Calculated properties

At the r²SCAN level, Au3In7 in Im-3m shows a cell volume per atom of 23.7 Å^3/atom. At the HSE level, Mn3MoO6 in R3 shows a cell volume per atom of 11.4 Å^3/atom. At the r²SCANh level, CaMgInSiSb in P3m1 shows a cell volume per atom of 26.2 Å^3/atom. According to r²SCAN+rVV10, K5(CN2)2Br in I4/mmm has a cell volume per atom of 19.6 Å^3/atom. At the r²SCAN level, PdPtInPb in Cmcm shows a cell volume per atom of 19.7 Å^3/atom. At the OFR2 level, CuZnTi4N3 in Cm shows a cell volume per atom of 11.2 Å^3/atom. At the r²SCAN level, Ca2Ru2Al2B in C2/m shows a cell volume per atom of 19.3 Å^3/atom. According to r²SCAN, Pd29Tl7 in Pmm2 has a cell volume per atom of 16.2 Å^3/atom. According to r²SCAN, Pt2ZnAl in I4/mmm has a cell volume per atom of 14.2 Å^3/atom. As measured, IrGa (Pm-3m) has a volume of 13.55 Å³/atom (diffraction). At the r²SCAN level, IrGa in C2/m shows a cell volume per atom of 14.0 Å^3/atom. According to r²SCAN, CsSc4SnO2Te2 in Amm2 has a cell volume per atom of 25.5 Å^3/atom. At the r²SCAN+rVV10 level, Cu2HgSnSe3S in Cm shows a cell volume per atom of 23.4 Å^3/atom. According to LDA, K4Nb9O16 in Fmm2 has a cell volume per atom of 13.1 Å^3/atom. Experimentally, Pb3O4 (Pbam) has a volume of 18.19 Å³/atom (180 K, diffraction). According to r²SCAN, trilead tetraoxide in P-421c has a cell volume per atom of 19.0 Å^3/atom. According to r²SCAN+rVV10, Ge2TeSe3 in Cmm2 has a cell volume per atom of 27.8 Å^3/atom. At the r²SCAN level, MgTi4C2N3 in P3m1 shows a cell volume per atom of 10.3 Å^3/atom. Measurements on BaAl2O4 (P6322) find a volume of 14.82 Å³/atom (diffraction). At the r²SCAN level, barium aluminum oxide in P6322 shows a cell volume per atom of 14.9 Å^3/atom. At the r²SCAN level, Co15Pt5Cu3Ga in P-3m1 shows a cell volume per atom of 12.0 Å^3/atom. According to r²SCAN, RhAuIn3 in P3m1 has a cell volume per atom of 20.4 Å^3/atom. At the r²SCAN level, Mn4CoBi4 in C2/m shows a cell volume per atom of 21.9 Å^3/atom. At the r²SCAN level, LuCuSe2 in C2/m shows a cell volume per atom of 22.3 Å^3/atom. According to r²SCAN+rVV10, MnIn22SiAs8Se24 in Cm has a cell volume per atom of 28.9 Å^3/atom. According to r²SCAN+rVV10, YAlGeTe in P-3m1 has a cell volume per atom of 26.4 Å^3/atom. According to r²SCAN, ZrCu in P4/nmm has a cell volume per atom of 17.3 Å^3/atom.